First-principles data

We ran DFT (PBEsol) on Pb4SnSe5 in R-3m ((0001) biaxial strain, ε = -1%) and found that its volume is 27.7 Å³/atom.
We ran DFT-LDA on TaIrCo2 in P4/mmm and found that its wavenumber of the lowest-lying optical phonon at the Brillouin zone centre (negative if imaginary) is 130.2 cm^-1.
In the lab, unstrained CsCl (CsCl type, Pm-3m) shows a band gap of 8.3 eV (mostly low-temperature values). We ran GW (G0W0@PBE) on CsCl in Fm-3m (with the lattice vectors of RbCl) and found that its calculated min. direct gap is 7.688 eV.
We ran PET-MAD-S 1.6 (machine-learned potential) on Si6Ge3CSn2 in P1 ((010) biaxial strain, ε = +3%) and found that its volume is 21.6 Å³/atom.
We ran DFT (PBEsol) on HfMoSi2 in Pmm2 and found that its formation enthalpy is -0.41 eV atom⁻¹.
When GeSi5C5Sn in P3m1 is calculated with rev-vdW-DF2, the volume is 13.0 Å³/atom.
Experiment gives PrBi2O4I (P4/mmm) a volume of 18.94 Å³/atom (diffraction). We ran DFT (PBEsol) on PrBi2O4I in P4/mmm and found that its volume is 18.5 Å³/atom.
When TaNbW2S8 in Pmm2 (+1.5% biaxial strain in the (010) plane) is calculated with PBE+D3(BJ), the volume is 18.6 Å³/atom.